First-principles data

According to PBE, ScTaSbP (P-6m2) (-1.2% strain applied along the [1-100] axis) has a near-Fermi-level density of states (DOS, window half-width ≈ 0.2 eV) of 0.390 states/eV per atom.

At the revTPSS level, Ni2Cu3Al3 (P-6m2) shows a near-Fermi-level density of states (DOS, window half-width ≈ 0.2 eV) of 0.489 states/eV per atom.

At the PBE level, KTiOSe (Pmm2) ((100) in-plane biaxial strain of +1.5%) shows a near-Fermi-level density of states (DOS, window half-width ≈ 0.2 eV) of 0.519 states/eV per atom, an avg. Fermi velocity vF of 1.940 10⁵ m/s, a spin polarization P close to the Fermi level of 96.76 % and a highest spin moment of any atom of 0.816 Bohr magnetons.

At the PBEsol level, NbRe5 (Cmmm) shows a near-Fermi-level density of states (DOS, window half-width ≈ 0.2 eV) of 0.915 states/eV per atom.

According to LAK, Ta2CrN3 (P-62m) (at p = 6 GPa) has a near-Fermi-level density of states (DOS, window half-width ≈ 0.2 eV) of 0.225 states/eV per atom, a spin polarization P close to the Fermi level of 54.96 % and a highest spin moment of any atom of 2.159 Bohr magnetons.

At the PBEsol level, FeB-type lanthanum monosilicide (at p = 3 GPa) shows a near-Fermi-level density of states (DOS, window half-width ≈ 0.2 eV) of 0.875 states/eV per atom and a melting point of 1734 K. Experimentally, LaSi (Pnma) at ambient pressure has a melting point of 1893 K (polycrystal, differential thermal analysis).

According to LDA, MgSc2Ga2 (P4/mbm) ((001) in-plane biaxial strain of +0.5%) has a near-Fermi-level density of states (DOS, window half-width ≈ 0.2 eV) of 0.715 states/eV per atom.

At the PBEsol level, ordered PtPdGe0.5Si1.5 (Pm) (-3.6% strain applied along the [100] axis) shows a near-Fermi-level density of states (DOS, window half-width ≈ 0.2 eV) of 0.266 states/eV per atom, an energy relative to the unstrained structure of 12.15 meV per atom and a σ (uniaxial, tension positive) of -7.464 GPa.

At the LDA level, Sr2FePtO6 (P4/mmm) shows a near-Fermi-level density of states (DOS, window half-width ≈ 0.2 eV) of 0.521 states/eV per atom, a spin polarization P close to the Fermi level of -16.21 % and a highest spin moment of any atom of 2.844 Bohr magnetons.

According to PBE, AgCu2Al (R-3m) (at p = 4 GPa) has a near-Fermi-level density of states (DOS, window half-width ≈ 0.2 eV) of 0.274 states/eV per atom.

At the PBE level, Mn2CoGaN (P4/mmm) (shear strain of +2.25% between the [100] and [001] directions) shows a near-Fermi-level density of states (DOS, window half-width ≈ 0.2 eV) of 0.848 states/eV per atom, a spin polarization P close to the Fermi level of 8.11 %, a highest spin moment of any atom of 1.365 Bohr magnetons, an energy relative to the unstrained structure of 1.411 meV per atom and a shear stress component of 1.857 GPa.

According to PW91, a 2D sheet of TaHfSe2S2 has a near-Fermi-level density of states (DOS, window half-width ≈ 0.2 eV) of 0.336 states/eV per atom.

According to SCAN, NiAs-type niobium monosulfide has a near-Fermi-level density of states (DOS, window half-width ≈ 0.2 eV) of 0.651 states/eV per atom and an avg. Fermi velocity vF of 5.348 10⁵ m/s.

At the LDA level, BaHfFe2Si2 (P4mm) ((100) in-plane biaxial strain of -1.6%) shows a near-Fermi-level density of states (DOS, window half-width ≈ 0.2 eV) of 0.693 states/eV per atom, an energy relative to the unstrained structure of 4.664 meV per atom and a mean in-plane normal stress in the tension-positive convention of -2.398 GPa.

At the SCAN level, Mn2Ag4GaSi (R-3m) shows a near-Fermi-level density of states (DOS, window half-width ≈ 0.2 eV) of 0.273 states/eV per atom, a spin polarization P close to the Fermi level of -14.58 % and a highest spin moment of any atom of 4.074 Bohr magnetons.

At the PBEsol level, Ba2MnVO6 (Pmm2) ((001) in-plane biaxial strain of -3%) shows a near-Fermi-level density of states (DOS, window half-width ≈ 0.2 eV) of 0.234 states/eV per atom, a spin polarization P close to the Fermi level of -18.78 %, a highest spin moment of any atom of 2.567 Bohr magnetons and a mean in-plane normal stress in the tension-positive convention of -9.707 GPa.

At the PBE level, In3AlN2As2 (Cmm2) shows a near-Fermi-level density of states (DOS, window half-width ≈ 0.2 eV) of 0.182 states/eV per atom.

At the PBE level, CoNiC2 (P4/mmm) shows a near-Fermi-level density of states (DOS, window half-width ≈ 0.2 eV) of 0.668 states/eV per atom, an avg. Fermi velocity vF of 4.188 10⁵ m/s, a spin polarization P close to the Fermi level of -23.50 % and a highest spin moment of any atom of 0.757 Bohr magnetons.

According to PBEsol, Li2NbOsO6 (R3) ((0001) in-plane biaxial strain of -1.2%) has a near-Fermi-level density of states (DOS, window half-width ≈ 0.2 eV) of 0.593 states/eV per atom.

According to revPBE, TaSiC2 (P63mc) has a near-Fermi-level density of states (DOS, window half-width ≈ 0.2 eV) of 0.335 states/eV per atom.

According to rev-vdW-DF2, Mg2CdCuO4 (P4mm) (remark: doubtful) has a near-Fermi-level density of states (DOS, window half-width ≈ 0.2 eV) of 0.106 states/eV per atom.

At the PBE level, rocksalt yttrium antimonide (Fm-3m) shows a near-Fermi-level density of states (DOS, window half-width ≈ 0.2 eV) of 0.145 states/eV per atom.

At the PBE level, RbScNiN2 (P-4m2) shows a near-Fermi-level density of states (DOS, window half-width ≈ 0.2 eV) of 0.186 states/eV per atom.

According to LDA, titanium arsenide (F-43m) has a near-Fermi-level density of states (DOS, window half-width ≈ 0.2 eV) of 1.005 states/eV per atom, an avg. Fermi velocity vF of 2.836 10⁵ m/s and an energy per atom referenced to the P63/mmc structure of 791.0 meV per atom.

According to r2SCAN+rVV10, Sn2SiGe3 (P3m1) (ε_biax = +2% in the (0001) plane, all other strains zero) has a near-Fermi-level density of states (DOS, window half-width ≈ 0.2 eV) of 0.039 states/eV per atom.

At the r2SCAN level, divanadium pentasulfide (I4/mmm) shows a near-Fermi-level density of states (DOS, window half-width ≈ 0.2 eV) of 0.624 states/eV per atom.

At the PBE level, γ′-Fe4C shows a near-Fermi-level density of states (DOS, window half-width ≈ 0.2 eV) of 1.023 states/eV per atom, a spin polarization P close to the Fermi level of -71.89 %, a highest spin moment of any atom of 2.803 Bohr magnetons, a Voigt–Reuss–Hill shear modulus of 49.89 GPa, a Young's modulus (Voigt–Reuss–Hill average) of 139.8 GPa and an elastic tensor component C11 of 376.1 GPa.

At the PBEsol level, ordered Ta0.5Nb0.5S1.5Se0.5 (P3m1) ((0001) in-plane biaxial strain of +1.6%) shows a near-Fermi-level density of states (DOS, window half-width ≈ 0.2 eV) of 0.851 states/eV per atom.

According to revPBE, layered perovskite distrontium ruthenate (I4/mmm) ((001) in-plane biaxial strain of -0.8%) has a near-Fermi-level density of states (DOS, window half-width ≈ 0.2 eV) of 0.480 states/eV per atom and a highest spin moment of any atom of 0.014 Bohr magnetons.

At the r2SCAN level, ordered In0.5Al0.5 (R-3m) (remark: doubtful: the k-mesh, or the interpolation on it, may be too coarse) shows a near-Fermi-level density of states (DOS, window half-width ≈ 0.2 eV) of 0.418 states/eV per atom and an avg. Fermi velocity vF of 14.27 10⁵ m/s.

According to WC, Fe2CoPd (P4/mmm) (shear strain of +1.5% between the [100] and [001] directions) has a near-Fermi-level density of states (DOS, window half-width ≈ 0.2 eV) of 0.967 states/eV per atom, an avg. Fermi velocity vF of 3.583 10⁵ m/s, a spin polarization P close to the Fermi level of -62.04 % and a highest spin moment of any atom of 2.735 Bohr magnetons.

According to PBEsol, Co2Ni2SiGe3 (Pm) (+0.8% biaxial strain in the (001) plane) has a near-Fermi-level density of states (DOS, window half-width ≈ 0.2 eV) of 0.373 states/eV per atom, an energy relative to the unstrained structure of 1.319 meV per atom and a mean in-plane normal stress in the tension-positive convention of 2.233 GPa.